{"formula": "monoclinic ZrSe2I2", "sg": "C2/m", "xc": "DFT-HSE06", "theoretical band gap [eV]": 1.9}
{"formula": "tetragonal Sr3Fe2O5Cl2", "sg": "I4/mmm", "xc": "r²SCAN+U+rVV10", "mean atomic volume [Å³ per atom]": 15, "experimental value": "volume 15.40 Å³/atom (diffraction)"}
{"formula": "tetragonal CaB2O4", "sg": "I-4", "xc": "DFT-PBE", "mean atomic volume [Å³ per atom]": 10, "experimental value": "CaB2O4 (Pccn): volume 10.35 Å³/atom (diffraction)"}
{"formula": "cubic CsTl3Cl4", "sg": "Im-3m", "xc": "DFT-r2SCAN", "electronic dielectric permittivity ε_el (r2SCAN meta-GGA)": 4.39}
{"formula": "half-Heusler HfPtGe", "xc": "DFT-r2SCAN", "enthalpy of formation [eV per atom]": -1.1}
{"formula": "tetragonal CoNi2Al4", "sg": "P4/mmm", "xc": "DFT-r2SCAN", "remark": "the magnetic order is undecided", "total magnetic moment per atom [μ_B/atom]": 0.2}
{"formula": "Cs2KAgF6 double perovskite", "xc": "DFT-PBE", "mean atomic volume [Å³ per atom]": 21, "experimental value": "volume 19.31 Å³/atom (diffraction)"}
{"formula": "monoclinic HgSeS2", "sg": "C2/c", "xc": "DD-RSH-CAM with spin-orbit coupling", "theoretical band gap [eV]": 1.9}
{"formula": "hexagonal Cs2GeF6", "sg": "P63mc", "xc": "DFT-PBE", "total magnetic moment per atom [μ_B/atom]": 0.0}
{"formula": "FeGaO3", "sg": "P63/mmc", "xc": "r²SCAN+U", "theoretical density [g/cm^3]": 5.48, "energy above the lowest-energy combination of other phases [meV per atom]": 124, "experimental value": "FeGaO3 (phase not stated): density 5.53 g/cm³ (Ga(2-x)Fe(x)O3 with x about 1, orthorhombic)"}
{"formula": "orthorhombic Ca2FeGaO5", "sg": "Ima2", "xc": "DFT-r2SCAN", "mean atomic volume [Å³ per atom]": 12, "experimental value": "Ca2FeGaO5 (Pnma): volume 12.31 Å³/atom (diffraction)"}
{"formula": "orthorhombic Ag2Se", "sg": "Pbcm", "xc": "r²SCAN+D4", "mean atomic volume [Å³ per atom]": 21, "experimental value": "Ag2Se (P212121): volume 19.86 Å³/atom (290 K, diffraction)"}
{"formula": "monoclinic Sr2Co2O5", "sg": "C2", "xc": "r²SCAN+U", "theoretical density [g/cm^3]": 5.08, "energy above the lowest-energy combination of other phases [meV per atom]": 79}
{"formula": "triclinic VBrCl2", "sg": "P-1", "xc": "r²SCAN+U", "theoretical density [g/cm^3]": 3.20, "energy above the lowest-energy combination of other phases [meV per atom]": 0}
{"formula": "trigonal CaCO3", "sg": "P321", "xc": "DFT-r2SCAN", "theoretical density [g/cm^3]": 2.70, "energy above the lowest-energy combination of other phases [meV per atom]": 8, "cohesive energy (E_coh) [eV per atom]": 6.07, "experimental value": "CaCO3 (R-3c): cohesive energy 2850 kJ/mol, or 5.908 eV per atom (standard enthalpy of atomization); CaCO3 (hexagonal): density 2.71 g/cm³ (single crystal)"}
{"formula": "orthorhombic ZrFe4P2H", "sg": "Pmn21", "xc": "DFT-r2SCAN", "enthalpy of formation [eV per atom]": -0.5}